We ran WC on PbZnSSe (R3m, #160) and found that its calculated Eg^dir is 1.441 eV.

When PtPb₄ (Ccce, #68) is calculated with optB88-vdW, the mean density of states in a window of roughly ±0.2 eV centred on EF is 0.413 states/eV per atom.

When a 2D sheet of MoReS₂Se₂ is calculated with PBEsol, the mean density of states in a window of roughly ±0.2 eV centred on EF is 0.474 states/eV per atom.

We ran PBE+SOC on a 2D sheet of MoReS₄ (+4% biaxial strain in its plane) and found that its work function Φ is 4.5 eV.

We ran PBEsol on HfVTi₂O₈ (P2, #3) (on the lattice of HfZrTi2O8) (remark: doubtful) and found that its mean density of states in a window of roughly ±0.4 eV centred on EF is 0.263 states/eV per atom and its degree of spin polarisation around EF is 93.62 %.

When Li2SbNbO6 (R-3) is calculated with LDA, the directional harmonic mean hole mass ⟨1/mh*⟩⁻¹ is 1.964 mₑ.

We ran PET-OMat-S (machine-learned potential) on ordered W₀.₇₅Mo₀.₂₅O₃ (P4/mmm, #123) (at 6 GPa) and found that its volume per atom is 14 Å3/atom.

When BaSb₂O₆ (P-31m, #162) (-1.2% biaxial strain in the (0001) plane) is calculated with CHGNet 0.3.0 (machine-learned potential), the volume per atom is 16 Å3/atom. When unstrained BaSb2O6 (P-31m) is measured, the volume is 15.59 Å³/atom (294 K, diffraction).

When ordered Ga₀.₂₅Al₀.₇₅N (Pm, #6) (Pm order with 42% unlike pairs) is calculated with PBE, the relative energy vs. the Pmc21 ordering with 42% heteroatomic pairs is 0.891 meV/atom.

We ran PBE on In₄P₂AsSb (P-4m2, #115) (at 2 GPa) and found that its volume per atom is 28 Å3/atom.

We ran r2SCAN on MnTe₂ (Fd-3m, #227) and found that its magnetic moment is 1.0 μ_B/atom.

We ran rev-vdW-DF2 on SnCdTe₂ (P-6m2, #187) (at 4 GPa) and found that its ΔV/V0 is -16.64 %.

We ran PBEsol on zinc-blende HgS and found that its modulus of rigidity (Hill average) is 15.79 GPa, its isotropic Young's modulus in the Voigt–Reuss–Hill (VRH) scheme is 43.62 GPa, its stiffness matrix element C11 is 71.65 GPa, its stiffness matrix element C12 is 55.91 GPa, its stiffness matrix element C44 is 25.10 GPa and its Poisson's ratio (Voigt–Reuss–Hill average) is 0.381. Measurements on it find a C11 of 81.3 GPa (cubic), a C12 of 62.2 GPa (cubic) and a C44 of 26.4 GPa (cubic).

We ran PET-OMat-S (machine-learned potential) on ordered Hf₀.₇₅Zr₀.₂₅O₂ (P-4m2, #115) (-0.8% biaxial strain in the (110) plane) and found that its elastic strain energy is 1.716 meV/atom and its half-trace of the in-plane stress tensor (compression negative) is -3.144 GPa.

When HfSnO₄ (I4₁/a, #88) (at 12 GPa) is calculated with MS2, the electron effective mass m* is 0.39 mₑ.

When CaMg₂N₂ (P-3m1, #164) is calculated with PBE, the volume per atom is 13 Å3/atom.